We ran r2SCAN meta-GGA on AlMn2Mo in Fm-3m (under biaxial strain of -3% in the (001) plane) (remark: doubtful) and found that its density is 6.803 g cm⁻³, its mean distance to the closest neighbouring atom is 2.646 Å, its d_min(Mn–first shell) is 2.646 Å, its largest Mn–ligand distance in the first coordination shell is 2.646 Å and its relative change in the (001) interplanar spacing is 4.333 %.

When TiMg6O8 in Fm-3m is calculated with r2SCAN meta-GGA, the density is 3.570 g cm⁻³, the mean distance to the closest neighbouring atom is 2.035 Å, the cell parameter a is 8.427 Å and the average distance from the Ti site to its 6 nearest neighbors is 1.954 Å.

When strontium hexafluoroplumbate(IV) (SrPbF6) in R-3 is calculated with DFT (PBEsol) (remark: doubtful), the density is 3.955 g cm⁻³, the cell parameter a is 6.196 Å and the c lattice constant is 15.48 Å.

When RaMg2S2O in Immm is calculated with r2SCAN meta-GGA, the density is 4.684 g cm⁻³, the mean distance to the closest neighbouring atom is 2.349 Å, the cell parameter a is 4.331 Å, the lattice parameter b is 5.090 Å, the c lattice constant is 11.41 Å and the average distance from the O site to its 2 nearest neighbors is 1.910 Å.

We ran r2SCAN meta-GGA on Zn2Ni3La in P6/mmm and found that its density is 8.099 g cm⁻³, its mean distance to the closest neighbouring atom is 2.540 Å, its cell parameter a is 5.250 Å, its c lattice constant is 3.828 Å and its average distance from the Ni site to its 8 nearest neighbors is 2.533 Å.

When CSi5 in P2/m is calculated with r2SCAN meta-GGA, the density is 2.551 g cm⁻³, the mean distance to the closest neighbouring atom is 2.085 Å, the cell parameter a is 5.071 Å, the lattice parameter b is 3.567 Å, the c lattice constant is 10.97 Å and the angle β between the conventional lattice vectors a and c is 90.53 °.

When antiperovskite InCo3N is calculated with DFT (PBEsol), the density is 9.319 g cm⁻³, the mean distance to the closest neighbouring atom is 2.052 Å, the cell parameter a is 3.790 Å and the average distance from the Co site to its 2 nearest neighbors is 1.895 Å. Experimentally, it has a = 3.854 Å (powder diffraction).

We ran r2SCAN meta-GGA on cadmium germanium nitride (CdGeN2) in I-4m2 and found that its density is 4.333 g cm⁻³, its mean distance to the closest neighbouring atom is 1.818 Å, its cell parameter a is 3.781 Å, its c lattice constant is 11.42 Å and its average distance from the Ge site to its 2 nearest neighbors is 1.682 Å.

When Hf2CGe in R3m is calculated with r2SCAN meta-GGA, the density is 11.55 g cm⁻³, the mean distance to the closest neighbouring atom is 2.414 Å, the cell parameter a is 3.273 Å, the c lattice constant is 20.54 Å and the average distance from the Ge site to its 13 nearest neighbors is 3.104 Å.

When CuYNa2I5Br in P1 is calculated with HSE06 hybrid DFT, the density is 4.003 g cm⁻³, the mean distance to the closest neighbouring atom is 2.754 Å, the cell parameter a is 7.671 Å, the lattice parameter b is 7.684 Å, the c lattice constant is 8.518 Å and the average distance from the Cu site to its 3 nearest neighbors is 2.568 Å.

When Al3RhCa2 in R-3m is calculated with r2SCAN meta-GGA, the density is 3.731 g cm⁻³, the mean distance to the closest neighbouring atom is 2.892 Å, the cell parameter a is 5.509 Å, the c lattice constant is 13.41 Å and the average distance from the Rh site to its 6 nearest neighbors is 2.743 Å.

When CoCaLiH6 in F-43m (under biaxial strain of +2% in the (110) plane) is calculated with r2SCAN meta-GGA, the density is 2.357 g cm⁻³, the mean distance to the closest neighbouring atom is 1.709 Å, the d_min(Ca–first shell) is 2.365 Å, the largest Ca–ligand distance in the first coordination shell is 2.439 Å and the relative change in the (110) interplanar spacing is -1.382 %.

We ran r2SCAN meta-GGA on WVP2 in Imm2 and found that its density is 8.913 g cm⁻³, its mean distance to the closest neighbouring atom is 2.411 Å, its cell parameter a is 3.185 Å, its lattice parameter b is 3.194 Å, its c lattice constant is 10.87 Å and its average distance from the W site to its 6 nearest neighbors is 2.453 Å.

We ran r2SCAN meta-GGA on HfCo3B in Pm-3m and found that its density is 10.89 g cm⁻³, its mean distance to the closest neighbouring atom is 2.069 Å, its cell parameter a is 3.822 Å and its average distance from the Hf site to its 12 nearest neighbors is 2.702 Å.

We ran r2SCAN meta-GGA on Zn4AuNi3Sr2 in Amm2 and found that its density is 7.323 g cm⁻³, its mean distance to the closest neighbouring atom is 2.579 Å, its cell parameter a is 5.987 Å, its lattice parameter b is 5.976 Å, its c lattice constant is 10.27 Å and its average distance between Au and its 5 nearest neighbours is 2.650 Å.

We ran r2SCAN meta-GGA on Al3TaCo2 in Cmmm and found that its density is 7.839 g cm⁻³, its mean distance to the closest neighbouring atom is 2.591 Å, its cell parameter a is 3.836 Å, its lattice parameter b is 11.45 Å, its c lattice constant is 3.664 Å and its average distance from the Co site to its 12 nearest neighbors is 2.657 Å.

We ran r2SCAN meta-GGA on Sn3PbS4 in Cmmm and found that its density is 5.737 g cm⁻³, its mean distance to the closest neighbouring atom is 2.907 Å, its cell parameter a is 8.273 Å, its lattice parameter b is 11.70 Å, its c lattice constant is 4.137 Å and its average distance from the S site to its 6 nearest neighbors is 2.925 Å.

When Bi2Mg2AsP in C2 is calculated with HSE06 hybrid DFT, the density is 5.856 g cm⁻³, the mean distance to the closest neighbouring atom is 2.599 Å, the cell parameter a is 8.832 Å, the lattice parameter b is 9.032 Å, the c lattice constant is 4.837 Å and the angle β between the conventional lattice vectors a and c is 122.7 °.

When Al2Sr2O5 in C2/m is calculated with r2SCAN meta-GGA, the density is 4.476 g cm⁻³, the mean distance to the closest neighbouring atom is 1.942 Å, the cell parameter a is 10.38 Å, the lattice parameter b is 3.808 Å, the c lattice constant is 5.986 Å and the angle β between the conventional lattice vectors a and c is 104.2 °.

When LuLiRb2F6 in Fm-3m is calculated with HSE06 hybrid DFT, the density is 4.948 g cm⁻³, the mean distance to the closest neighbouring atom is 2.314 Å, the cell parameter a is 8.557 Å and the average distance from the Lu site to its 6 nearest neighbors is 2.144 Å.

We ran DFT (PBEsol) on Sc2InTe2S2 in C2/m and found that its density is 4.799 g cm⁻³, its mean distance to the closest neighbouring atom is 2.696 Å, its cell parameter a is 14.72 Å, its lattice parameter b is 3.621 Å, its c lattice constant is 6.830 Å and its angle β between the conventional lattice vectors a and c is 95.24 °.

We ran HSE06+D3 on CO in Pnma and found that its density is 1.065 g cm⁻³ and its mean distance to the closest neighbouring atom is 1.132 Å. When CO (solid) is measured, the density is 929 kg/m³, or 0.929 g/cm³ (65 K).

We ran r2SCAN meta-GGA on Mg2Cd3S4Te in R3m and found that its density is 4.049 g cm⁻³, its mean distance to the closest neighbouring atom is 2.538 Å, its cell parameter a is 4.204 Å, its c lattice constant is 51.59 Å and its average distance from the Cd site to its 4 nearest neighbors is 2.558 Å.

When Mo2TiTa in Cmmm is calculated with r2SCAN meta-GGA, the density is 10.73 g cm⁻³, the mean distance to the closest neighbouring atom is 2.701 Å, the cell parameter a is 3.218 Å, the lattice parameter b is 4.629 Å, the c lattice constant is 8.743 Å and the average distance from the Ti site to its 8 nearest neighbors is 2.753 Å.

When MgCd2Zn2Se5 in R3m is calculated with r2SCAN meta-GGA, the density is 4.985 g cm⁻³, the mean distance to the closest neighbouring atom is 2.525 Å, the cell parameter a is 4.165 Å, the c lattice constant is 51.55 Å and the average distance from the Se site to its 4 nearest neighbors is 2.562 Å.

We ran r2SCAN meta-GGA on NiNbP2 in P63/mmc and found that its density is 6.321 g cm⁻³, its mean distance to the closest neighbouring atom is 2.357 Å, its cell parameter a is 3.375 Å, its c lattice constant is 11.38 Å and its average distance from the Nb site to its 8 nearest neighbors is 2.616 Å. Experiment gives NiNbP2 (orthorhombic, Pnma) a density of 6.25 g/cm³ (directly measured density).

We ran r2SCAN meta-GGA on CsCl-type RhIn in Pm-3m (+0.8% biaxial strain in the (110) plane) and found that its density is 10.91 g cm⁻³, its mean distance to the closest neighbouring atom is 2.767 Å, its d_min(Rh–first shell) is 2.767 Å, its largest Rh–ligand distance in the first coordination shell is 2.797 Å and its relative change in the (110) interplanar spacing is -0.841 %.

When AlIn4N3Sb2 in Cm is calculated with r2SCAN meta-GGA, the density is 6.095 g cm⁻³, the mean distance to the closest neighbouring atom is 2.215 Å, the cell parameter a is 14.56 Å, the lattice parameter b is 3.370 Å, the c lattice constant is 10.25 Å and the angle β between the conventional lattice vectors a and c is 123.3 °.

We ran r2SCAN meta-GGA on Na2Ca2SbBi in P4mm and found that its density is 3.543 g cm⁻³, its mean distance to the closest neighbouring atom is 3.119 Å, its cell parameter a is 5.215 Å, its c lattice constant is 7.874 Å and its mean first-shell distance at the Na site is 3.110 Å.

When Sr4SbBiO in I4mm is calculated with r2SCAN meta-GGA, the density is 5.273 g cm⁻³, the mean distance to the closest neighbouring atom is 2.883 Å, the cell parameter a is 4.986 Å, the c lattice constant is 17.66 Å and the mean first-shell distance at the Sr site is 3.062 Å.

When IrFe3Rb2As4 in C222 is calculated with r2SCAN meta-GGA (remark: doubtful), the density is 6.119 g cm⁻³, the mean distance to the closest neighbouring atom is 2.633 Å, the cell parameter a is 5.553 Å, the lattice parameter b is 14.61 Å, the c lattice constant is 5.557 Å and the average distance between Ir and its 4 nearest neighbours is 2.455 Å.

When tellurium(VI) oxide (TeO3) in P6322 is calculated with r2SCAN meta-GGA, the density is 6.686 g cm⁻³, the mean distance to the closest neighbouring atom is 1.925 Å, the cell parameter a is 4.761 Å, the c lattice constant is 4.444 Å and the closest interatomic contact involving tellurium is 1.925 Å. Experimentally, TeO3 (R-3c) has a density of 5.07 g/cm³.